DFT results

orthorhombic Ca4PbBi2O2 in Pmm2, no. 25 | SevenNet-0+D3(BJ) (machine-learned potential) | volume 24.4 Å3/atom
BiInSe3 in R3m | SCAN+rVV10 | volume 27.2 Å3/atom
hexagonal Ta4Ni3 in P6/mmm, no. 191 | r²SCAN | volume 14.6 Å3/atom
monoclinic BaCdTiSe4 in P2_1/m, no. 11, +2% biaxial strain in the (100) plane | PBEsol | volume 28.2 Å3/atom
tetragonal Cu3AlTe4 in I-42m, no. 121, -1% uniaxial strain along [001] | PBEsol | volume 25.5 Å3/atom
rhombohedral SrGeS2O8 in R-3m, no. 166 | HSE06 | volume 12.5 Å3/atom
cubic GeTe in Fm-3m, no. 225, at 4 GPa | PBEsol | volume 24.1 Å3/atom; vs lab value: GeTe (Fm-3m) at ambient pressure: volume = 26.81 Å³/atom (diffraction)
orthorhombic CuInSnSe4 in Imma, no. 74 | MS2 | volume 23.9 Å3/atom
monoclinic Cu3AuAg6 in C2, no. 5 | PBEsol | volume 15.2 Å3/atom
orthorhombic Ca2LaPt2PdGa3 in Amm2, no. 38 | HSE06 | volume 20.7 Å3/atom
Ga2AlN3 in P3m1, -2% biaxial strain in the (0001) plane | r²SCAN | volume 10.8 Å3/atom
rhombohedral SnCd4Se4Te in R3m, no. 160 | PET-MAD-S 1.6 (machine-learned potential) | volume 24.7 Å3/atom